DFT results

RPBE gives hexagonal VBaSe3 (spin-polarized, FM) (remark: doubtful: it includes the strain energy of another functional's geometry) an enthalpy of formation of -1.13 eV/atom. PBE predicts that tetragonal Ga8FeHo2 (space group P4/mmm, #123) has an enthalpy of formation of -0.44 eV/atom. PBE predicts that wurtzite CuCl (space group P63mc) (+1.6% uniaxial strain along [1-100]) has a conduction-band effective mass of 0.22 m_e. Experiment gives unstrained CuCl (γ, F-43m) an electron mass of 0.415 m_e. PBEsol predicts that monoclinic VLi7As4 (space group C2/c, #15) (shear strain of +2.4% between the [100] and [010] directions) has a mean distance to the closest neighbouring atom of 2.482 Å, a d_min(Li–first shell) of 2.522 Å and a distance from Li to its farthest first-shell neighbor of 3.092 Å. r2SCAN predicts that monoclinic Nb2W2STe7 (space group Cm, #8) (remark: doubtful: it includes the strain energy of another functional's geometry) has an enthalpy of formation of -0.37 eV/atom. PBE predicts that cubic Au4PF (space group P-43m, #215) has a hole eff. mass (directional harmonic avg.) of 0.438 m_e. LDA+U gives lambda-manganese(IV) oxide (spin-polarized, FM) a highest spin moment of any atom of 3.116 μ_B. In the lab, MnO2 (rutile, P42/mnm) shows an ordered moment of 2.34 μB (for Mn, neutron scattering). LDA gives rhombohedral TiPS3 (space group R-3, #148) ((0001) biaxial strain, ε = -1%) a density of states within about 0.2 eV of the Fermi energy of 0.558 states/eV per atom, a spin polarisation in the vicinity of the Fermi level of 9.47 % and a highest spin moment of any atom of 0.287 μ_B. PBEsol gives a sheet of BAs (remark: without LO-TO splitting) a highest optical phonon frequency at Γ of 835 cm-1. PBE+D3(BJ) predicts that trigonal ReNbSSe3 (space group P3m1, #156) has a density of states within about 0.2 eV of the Fermi energy of 0.749 states/eV per atom. PET-OMat-S (machine-learned potential) gives AlTaW2Mo4 (space group R-3m) an average volume per atom of 16.0 A^3/atom. LDA predicts that Ga2Sb2SeTe5 (space group Pm) has a density of states within about 0.2 eV of the Fermi energy of 0.332 states/eV per atom. PBEsol gives orthorhombic Al6CuRu5 (space group Cmmm, #65) ([001] axis strained uniaxially by -2.4%) an a of 6.001 Å, a length of lattice vector b of 17.81 Å, a unit-cell edge length c of 2.930 Å, a mass per unit volume of 7.749 g/cm3, a mean distance to the closest neighbouring atom of 2.545 Å and a d_min(Al–first shell) of 2.532 Å. PET-MAD-S 1.6 (machine-learned potential) predicts that trigonal Nb2HfN3 (space group P-3m1, #164) has an average volume per atom of 11.1 A^3/atom. MACE-MPA-0 (machine-learned potential) predicts that cubic AuCa6SiN2 (space group Fm-3m, #225) has an average volume per atom of 22.5 A^3/atom. PBEsol predicts that tetragonal SnGa2Ti2Ge (space group P4mm, #99) ((001) biaxial strain, ε = -2.4%) has an ε_zz (z normal to the (001) plane) of 1.256 %. PET-MAD-S 1.6 (machine-learned potential) gives monoclinic ZrSi2O6 (space group C2, #5) an average volume per atom of 15.6 A^3/atom. PBEsol gives La2NF2Br (space group P-6m2) (on the lattice of Y2NF2Br) a calculated E_g (direct) of 2.235 eV. PBE predicts that orthorhombic ReMoS4 (space group Pmma, #51) ([010] axis strained uniaxially by -1.5%) has a density of states within about 0.4 eV of the Fermi energy of 0.390 states/eV per atom. PBEsol predicts that tetragonal TaTiBa2O6 (space group P4/mmm, #123) ([001] axis strained uniaxially by +1.6%) has an average volume per atom of 13.3 A^3/atom. MACE-MPA-0 (machine-learned potential) predicts that trigonal Ga2BiLaO6 (space group P-3m1, #164) has an enthalpy of formation of -2.19 eV/atom. PET-OMat-S (machine-learned potential) predicts that wüstite (iron monoxide) ((001) biaxial strain, ε = +1%) has a strain energy of -1.624 meV/atom and a mean in-plane stress σ_∥ (positive = tensile) of -2.231 GPa. PET-OMAD-S (machine-learned potential) gives tetragonal HfAl2BaO6 (space group P4/mmm, #123) (pressure: 6 GPa) (remark: without LO-TO splitting) a highest optical phonon frequency at Γ of 895 cm-1. PBE predicts that γ-copper monoiodide (space group F-43m, #216) has a hole eff. mass (directional harmonic avg.) of 0.411 m_e. Experimentally, CuI (F-43m) has a hole mass of 1.4 m_e (from emission band temperature shift, exciton-electron collision emission). EAM (force field) predicts that Co3Cu4Al (space group P3m1) has a lowest zone-center optical phonon frequency (negative if imaginary) of 33.34 cm-1. rVV10 gives tetragonal plumbous oxide (space group P4/nmm, #129) an incompressibility of 32 GPa. As measured, it has a bulk modulus of 23.1 GPa (powder, high-pressure X-ray diffraction). LDA predicts that h-BN (space group P63/mmc) has a conduction-band effective mass of 0.50 m_e. PET-MAD-S 1.6 (machine-learned potential) gives cubic PtRbCsCl6 (space group F-43m, #216) (pressure: 2 GPa) an average volume per atom of 26.3 A^3/atom. SCAN predicts that trigonal PtCs2C2 (space group P-3m1, #164) ([0001] axis strained uniaxially by +4.5%) has a strain energy of 40.38 meV/atom and an axial stress under uniaxial loading (tensile positive) of 9.534 GPa. RPBE gives Hf2ZrSnO8 (space group Pmm2) (remark: doubtful) a hole eff. mass (directional harmonic avg.) of 1.492 m_e. PBE gives monoclinic Sc3InO6 (space group Cm, #8) an enthalpy of formation of -3.12 eV/atom. CHGNet 0.3.0 (machine-learned potential) predicts that CrN (space group I4/mmm) (-4.5% biaxial strain in the (001) plane) has an average volume per atom of 8.7 A^3/atom. When unstrained CrN (Fm-3m) is measured, the volume is 8.92 Å³/atom (diffraction).